Simulation summary

trigonal CdZnSSe (P3m1)
functional: LDA
calculated band gap: 0.47 eV
expt.: Cd0.5Zn0.5S0.5Se0.5 (wurtzite, P63mc): band gap = 2.45 eV (film, 300 K, optical transmission)